r2SCAN predicts that tetragonal Zr2Rh [No. 140] has a density of 7.95 g/cm³, an energy above competing phases of 7 meV/atom, a cohesive energy of 6.19 eV/atom and a states at Fermi level of 1.35 per eV per atom. HSE06 predicts that rhombohedral BaTeO3 [No. 160] has a calculated band gap of 2.93 eV. When BaTeO3 (P21/m) is measured, the optical gap is 3.8 eV (from a Tauc plot for direct transitions, at an unstated temperature, by diffuse reflectance, on a powder). DD-r2SCANH with spin-orbit coupling predicts that CaIn2S4 [P-3m1] has a calculated band gap of 2.15 eV. When CaIn2S4 (Fd-3m) is measured, the optical gap is 2.03 eV (powder, direct, hydrothermal microspheres, UV-Vis DRS Tauc plot). HSE06 gives monoclinic Ca2TiTcO6 [No. 14] a calculated band gap of 2.05 eV. r2SCAN gives Ta2Os4BeSi [P4/mmm] a shear modulus of 140 GPa and a Young's modulus of 364 GPa. r2SCAN+rVV10 predicts that monoclinic Na2LaBiS4 [No. 5] has a density of 4.46 g/cm³, an energy above competing phases of 7 meV/atom and a cohesive energy of 4.17 eV/atom. r2SCAN predicts that monoclinic Ac2HAsO2 [No. 8] has a formation energy of -2.44 eV/atom. r2SCAN+U gives monoclinic Mn2TiO5 [No. 9] a formation energy of -2.46 eV/atom. PBE predicts that Li2RhF6 [P42/mnm] has a net magnetic moment of 0.11 μB/atom. r2SCAN gives tetragonal ordered Zr0.2Ti0.8Be [No. 123] a formation energy of -0.14 eV/atom. HSE06 gives orthorhombic Rb3Mg2PbBi3 [No. 59] a calculated band gap of 0.51 eV. r2SCAN with spin-orbit coupling gives orthorhombic Cu2WO4 [No. 42] a spin splitting at the valence edge in r2SCAN of 21 meV, a Rashba coefficient of the valence edge in r2SCAN of 0.52 eV Å, a share of the valence edge's spins on one axis in r2SCAN of 89 %, an overall share of the valence edge's spins on one axis in r2SCAN of 89 % and a spin splitting at the conduction edge in r2SCAN of 221 meV. r2SCAN gives monoclinic Au4In [No. 11] a density of 16.49 g/cm³, an energy above competing phases of 0 meV/atom, a cohesive energy of 3.33 eV/atom and a states at Fermi level of 0.30 per eV per atom. r2SCAN+U predicts that monoclinic Mg2FeO4 [No. 12] has a largest atomic moment of 3.25 μB, a magnetisation of 0.00 T and a lead of parallel spins over the best other order of -65 meV per magnetic atom. r2SCAN predicts that trigonal TlYSnS3 [No. 156] has a density of 5.36 g/cm³, an energy above competing phases of 47 meV/atom and a cohesive energy of 4.32 eV/atom. r2SCAN predicts that cubic K2CuFeF6 [No. 225] has a largest atomic moment of 3.87 μB, a magnetisation of 0.00 T, a size of the spin polarisation at Fermi level of 0.0 % and a lead of parallel spins over the best other order of -10 meV per magnetic atom. r2SCAN+rVV10 gives trigonal Mn2PN3 [No. 144] a net magnetic moment of 0.00 μB/atom. r2SCAN gives tetragonal CoFeCrS4 [No. 91] a net magnetic moment of 0.70 μB/atom. r2SCAN+rVV10 predicts that tetragonal AgGaS2 has a net magnetic moment of 0.00 μB/atom. r2SCAN+U predicts that monoclinic Sr3Bi2Fe2O9 [No. 12] has a density of 6.49 g/cm³, an energy above competing phases of 53 meV/atom and a states at Fermi level of 0.10 per eV per atom. PBE+U predicts that rhombohedral ordered Ba0.5Sr0.5FeO3 [No. 166] has a largest atomic moment of 3.54 μB, a magnetisation of 0.45 T, a size of the spin polarisation at Fermi level of 100 % and a lead of parallel spins over the best other order of -32 meV per magnetic atom. r2SCAN predicts that orthorhombic Cu2O3 [No. 43] has a formation energy of -0.55 eV/atom. HSE06 predicts that trigonal CaMgZn4N4 [No. 164] has a formation energy of -0.29 eV/atom. PBE predicts that monoclinic Hf2O2SeS [No. 4] has a density of 8.61 g/cm³, an energy above competing phases of 43 meV/atom and a cohesive energy of 6.54 eV/atom.